We ran rMS-RPBEl on Zn2Cu4La (I4/mmm) and found that its N(E) within ~0.2 eV of EF is 0.421 states/eV per atom. When PtZr2S6 (P-3m1) is calculated with r2SCAN+D3(BJ) (remark: without LO-TO splitting), the highest phonon wavenumber at q = 0 (without LO–TO splitting) is 363 cm-1. We ran PET-MAD-S 1.6 (machine-learned potential) on LaNiO3 (Imma) and found that its volume per atom is 11.1 Å3/atom. When LaNiO3 (R-3c) is measured, the volume is 11.30 Å³/atom (diffraction). When ZrSnNa2Se4 (P2/m) is calculated with PET-OMAD-S (machine-learned potential), the volume per atom is 24.4 Å3/atom. When Li2O (Fm-3m) (+3% uniaxial strain along [001]) is calculated with BLYP, the volume per atom is 8.6 Å3/atom. As measured, unstrained Li2O (Fm-3m) has a volume of 8.22 Å³/atom (diffraction). When VNbO5 (P4/nmm) is calculated with BEEF-vdW (remark: without LO-TO splitting), the highest phonon wavenumber at q = 0 (without LO–TO splitting) is 998 cm-1. When InPdTi6 (Pm-3) is calculated with DFT-PBEsol, the volume per atom is 16.4 Å3/atom. When CuInO2 (C2/m) is calculated with PET-OMAD-S (machine-learned potential), the VRH shear modulus G is 32.43 GPa, the Hill-averaged Young's modulus is 89.94 GPa, the Hill-averaged Poisson ratio is 0.387, the polycrystalline longitudinal sound velocity is 5.237 km s⁻¹, the aggregate shear-wave velocity VS is 2.252 km s⁻¹ and the Debye temperature (elastic) is 316.9 K. When SrMg3 (Fm-3m) is calculated with DFT-r2SCAN, the volume per atom is 28.2 Å3/atom. When MgRaPH (P3m1) (+0.5% (0001) biaxial strain) is calculated with r2SCAN+D3(BJ), the softest optical mode frequency at q = 0 (negative if unstable) is 125.4 cm-1, the relative permittivity εr (electronic contribution, averaged over directions) is 6.720, the directionally averaged long-wavelength refractive index is 2.592 and the double refraction (ne − no) is -0.075. We ran MACE-MPA-0 (machine-learned potential) on Ni2ScLa (Amm2) and found that its bulk modulus K is 68 GPa. We ran DFT (LDA) on PbZrBa2O6 (I4/m) (remark: doubtful) and found that its orientationally averaged effective hole mass (harmonic average) is 1.831 mₑ.